PBE predicts that BaMn2Sb2 [#139] (remark: not the ground state) has a D(E) averaged from about 0.2 eV below to about 0.2 eV above E_F of 0.852 states/eV per atom, a spin polarization near the Fermi level of -40.70 % and a max. atomic spin moment m_s of 3.423 μ_B. In the lab, it shows an ordered moment of 3.83 μB (for Mn, at 6 K, by neutron diffraction, on a single crystal).

PBEsol predicts that FeLa2MnO6 [#148] (+2% uniaxial strain along [0001]) (remark: not the ground state) has a net spin moment of 0.10 μB per atom.

r2SCAN predicts that a freestanding sheet of germanium telluride has a unit cell dimension a of 4.185 angstrom, a b of 4.495 angstrom, an average nearest-neighbor distance of 2.715 angstrom, a thickness between the outermost atoms of 2.917 angstrom, a minimum distance from Te to its nearest neighbors of 2.715 angstrom and a first-shell Te bond distance (max.) of 3.369 angstrom.

PBEsol predicts that TaNbO4 [P21/c] (+3.6% biaxial strain in the (100) plane) has a D(E) averaged from about 0.4 eV below to about 0.4 eV above E_F of 0.413 states/eV per atom, an elastic strain energy of 36.26 meV atom⁻¹ and an average in-plane stress (σ_xx + σ_yy)/2 (tensile > 0) of 14.17 GPa.

GW (G0W0 from PBE) predicts that Al2PAs [P3m1] (+3% uniaxial strain along [0001]) has a calculated direct gap E_g,dir of 2.833 eV.

PBEsol gives Ba2ZrTiO6 [P4/mmm] (-1.2% biaxial strain in the (001) plane) (remark: doubtful) a m_h* (harmonic average over directions) of 1.177 m_0.

PBE+U gives F7MnNa2Sc [#46] a unit cell dimension a of 10.93 angstrom, a b of 7.782 angstrom and a lattice constant c of 7.615 angstrom.

PET-OMat-S (machine-learned potential) predicts that C3GeSn4 [#115] has a VRH shear modulus G of 42.72 GPa, an E_VRH of 109.7 GPa, an elastic constant C11 of 140.8 GPa, an elastic constant C12 of 48.81 GPa, an elastic constant C13 of 67.17 GPa and an elastic constant C33 of 116.4 GPa.

PBE+U gives Li2NiO8V3 [#159] a mean atomic volume of 10.4 Å^3/atom.

PBEsol gives AsRuSb [#31] a mean atomic volume of 18.8 Å^3/atom.

r2SCAN predicts that fcc platinum has a D(E) averaged from about 0.2 eV below to about 0.2 eV above E_F of 1.770 states/eV per atom, a mean carrier speed at the Fermi energy of 4.296 10⁵ m/s, a VRH shear modulus G of 54.53 GPa, an E_VRH of 153.4 GPa, an elastic constant C11 of 335.4 GPa and an elastic constant C12 of 243.6 GPa. Experimentally, Pt (Fm-3m) has a shear modulus of 64.1 GPa, a Young's modulus of 173 GPa (fcc, 293 K), a C11 of 347 GPa (cubic, single crystal, 298 K) and a C12 of 251 GPa (fcc).

PET-OMat-S (machine-learned potential) gives Co7Cu3 [Amm2] (-1% uniaxial strain along [010]) an elastic strain energy of 0.802 meV atom⁻¹ and a σ_uniaxial (tensile > 0) of -2.370 GPa.

PBEsol gives CrLa2O6 [#121] (on the lattice of La2MoO6) (remark: doubtful) an average electron effective mass of 1.48 m_0.

PW91 predicts that SrTiSi2 [Pmc21] (at 8 GPa) has a D(E) averaged from about 0.2 eV below to about 0.2 eV above E_F of 0.721 states/eV per atom.

r2SCAN gives Nb2MoSi6 [C222] (-2.25% biaxial strain in the (001) plane) a unit cell dimension a of 4.610 angstrom, a b of 8.068 angstrom, a lattice constant c of 6.605 angstrom, a mass per unit volume of 6.087 g/cm3, an average nearest-neighbor distance of 2.555 angstrom and a minimum distance from Nb to its nearest neighbors of 2.592 angstrom.

PBE gives N6Ta5 [#193] (+0.8% uniaxial strain along [11-20]) a mean atomic volume of 11.2 Å^3/atom. In the lab, unstrained N6Ta5 (P63/mcm) shows a volume of 10.92 Å³/atom (diffraction).